Computed values

crystal  space group  system  theory  remark  result  measured
Sn7Si5  P3m1, no. 156  -  PBE+D2  -  average DOS within approximately ±0.4 eV of the Fermi level 0.192 states/eV per atom  -
La2RuAlO6  C2/m, no. 12  -  MACE-MPA-0 (machine-learned potential)  -  lowest q = 0 optical phonon frequency ν_opt (minus sign if imaginary) 87.01 1/cm  -
CdHgSeTe  Pmm2, no. 25  -  PBE+D3(BJ)  -  volume 32.3 Å^3/atom  -
tetragonal CsO2  -  -1% biaxial strain in the (001) plane  DFT (r2SCAN)  -  lattice constant a 4.325 Å; c lattice constant 7.252 Å; ρ 4.036 g/cm^3; ⟨dNN⟩ 1.873 Å; lattice strain perpendicular to the (001) planes 0.158 %  unstrained CsO2 (I4/mmm): a = 4.459, c = 7.332 Å (290 K, time-of-flight neutron powder diffraction), density 3.8 g/cm³ (298 K)
NaBO2  P21/c, no. 14  -  DFT (r2SCAN)  doubtful  direction-averaged hole mass mh (harmonic mean) 2.992 m₀  -
rhombohedral LiNbO3  R3c, no. 161  -  DFT (PBE)  -  elastic tensor component C33 213.9 GPa; elastic tensor component C44 45.73 GPa; Poisson's ratio νH in the Hill approximation 0.273; polycrystalline longitudinal elastic wave velocity vl 6.261 km/s; S-wave velocity of the polycrystalline material 3.500 km/s; Debye temperature from elastic constants 523.2 K  C33 242.4 GPa (single crystal), C44 59.5 GPa (single crystal), Poisson's ratio 0.25, longitudinal speed of sound 7.43 km/s (single crystal, 290 K, at 500 MHz, pulse echo), transverse speed of sound 3600 m/s (single crystal, quasi-shear wave, about 5 deg from Z axis in Y-Z plane), Debye temperature 571 K (from elastic constants, niobium-rich crystal)
GeSi4C5  P3m1  -  PET-OMAD-S (machine-learned potential)  -  modulus of rigidity (Hill average) 165.9 GPa; E_VRH 392.5 GPa; elastic tensor component C11 450.8 GPa; elastic tensor component C12 105.6 GPa; elastic tensor component C13 61.23 GPa; elastic tensor component C33 497.1 GPa  -
TaV2CN2  Amm2, no. 38  -1.6% biaxial strain in the (001) plane  DFT (r2SCAN)  -  volume 9.3 Å^3/atom  -
MoTaS3Se  P3m1, no. 156  on the lattice of MoReS3Se  r²SCAN+rVV10  -  average DOS within approximately ±0.2 eV of the Fermi level 0.388 states/eV per atom  -
HfTi3N4  P4/mmm, no. 123  -1.5% biaxial strain in the (100) plane  DFT (PBE)  -  volume 10.0 Å^3/atom  -
MgAg2  Immm  -  DFT (r2SCAN)  without LO-TO splitting  ω_max(Γ) 219 1/cm  -
TaNbP4  Cm  -  DFT (PBE)  -  shortest center-to-vertex distance in the Nb coordination polyhedron 2.580 Å; longest Nb bond length in the first coordination shell 2.634 Å  -
Sr2Mn2ZnPb3  I4mm, no. 107  -  DFT (PBEsol)  -  ρ 7.357 g/cm^3; ⟨dNN⟩ 2.902 Å; lattice constant a 4.403 Å; c lattice constant 22.64 Å; average Pb-site bond length (first coordination sphere) 3.255 Å  -
KYS2  R-3m, no. 166  +1.5% uniaxial strain along [11-20]  DFT (r2SCAN)  -  calculated lowest direct band-gap energy E_dir 3.455 eV  -
In2SeS  R3m, no. 160  -0.75% uniaxial strain along [0001]  DFT-LDA  -  strain energy Es 0.292 meV atom⁻¹; uniaxial stress (+ tensile, − compressive) -0.263 GPa  -
rock-salt SrTe  -  +0.8% biaxial strain in the (001) plane  DFT (PBEsol)  -  ρ 4.887 g/cm^3; ⟨dNN⟩ 3.297 Å; shortest center-to-vertex distance in the Te coordination polyhedron 3.297 Å; longest Te bond length in the first coordination shell 3.330 Å; lattice strain perpendicular to the (001) planes -0.199 %  unstrained SrTe (rock-salt, Fm-3m): density 4.83 g/cm³
Sn2Pb2P2IBr  -  2D sheet  DFT (PBEsol)  doubtful  electron affinity χ 4.33 eV  -
Sc2Cl3Br3  R3  -  PBE+D3(BJ)  -  elastic tensor component C33 20.42 GPa; elastic tensor component C44 4.41 GPa; Poisson's ratio νH in the Hill approximation 0.259  -
LuYIn4Ga2  Pmm2, no. 25  -  DFT (PBEsol)  -  lattice constant a 4.371 Å; lattice parameter b 4.449 Å; c lattice constant 8.906 Å; ρ 8.271 g/cm^3; ⟨dNN⟩ 3.080 Å; shortest center-to-vertex distance in the Y coordination polyhedron 3.069 Å  -
KLaCrO3  Imm2, no. 44  on the lattice of KYCrO3  DFT (PBE)  -  magnetic moment per atom 0.50 Bohr magnetons per atom  -
ScGaAl2O6  Cm  -  DFT (PBEsol)  -  volume 9.9 Å^3/atom  -
TiTaRu2  P4/mmm  at 4 GPa  DFT (r2SCAN)  -  average DOS within approximately ±0.2 eV of the Fermi level 0.697 states/eV per atom; mean Fermi speed 3.202 10⁵ m/s  -
RbBe2BO3F2  R32, no. 155  -2.4% biaxial strain in the (0001) plane  PET-OMat-S+D3(BJ) (machine-learned potential)  -  volume 12.4 Å^3/atom  unstrained RbBe2BO3F2 (R32): volume 12.53 Å³/atom (293 K, diffraction)
CdInGaO4  Imma, no. 74  -  DFT (PBE)  -  volume 13.2 Å^3/atom  -